MgB2O4 (I4/m) by r2SCAN meta-GGA -> volume 9 Å³/atom
potassium tantalum aluminum oxide K$_2$TaAlO$_6$ (Fm$\bar{3}$m, no. 225) by SOGGA -> volume 12 Å³/atom
GePBr (P63mc), at 2 GPa by CHGNet 0.3.0+D3(BJ) (machine-learned potential) -> volume 22 Å³/atom
intermetallic TiW (Cmmm, no. 65) by r2SCAN meta-GGA -> volume 16 Å³/atom
intermetallic PdAuAg$_2$Sn$_6$ (P2, no. 3), -0.8% uniaxial strain along [100] by PET-OMat-S (machine-learned potential) (remark: doubtful: it relaxed to a cell whose proportions differ from the given one's by over 8%) -> volume 24 Å³/atom
zirconium titanium tin sulfide ZrTiSnS$_6$ (R$\bar{3}$, no. 148), R-3 order with 100% unlike pairs by PET-OMAD-S+D3(BJ) (machine-learned potential) (remark: doubtful: it relaxed to a cell whose proportions differ from the given one's by over 8%) -> volume 20 Å³/atom
BaRh3Ni2 (P6/mmm) by HSE06 hybrid DFT -> volume 17 Å³/atom
zinc-blende BeS, -0.75% biaxial strain in the (111) plane by SevenNet-0 (machine-learned potential) -> volume 14 Å³/atom
C$_{12}$H$_{12}$Br$_4$CuN$_2$ (P$\bar{1}$, no. 2) by rVV10 -> volume 12 Å³/atom [measured: volume 12.62 Å³/atom (120 K, diffraction)]
intermetallic Pt$_2$Cu$_3$Au$_3$ (P2/m, no. 10) by EAM (force field) -> volume 15 Å³/atom
Mg$_2$Pb$_2$SeTe$_3$ (P$\bar{4}$m2, no. 115) by DFT (PBEsol) -> volume 37 Å³/atom
Co2CuPtNi2Si6 (Pm) by DFT (PBEsol) -> volume 13 Å³/atom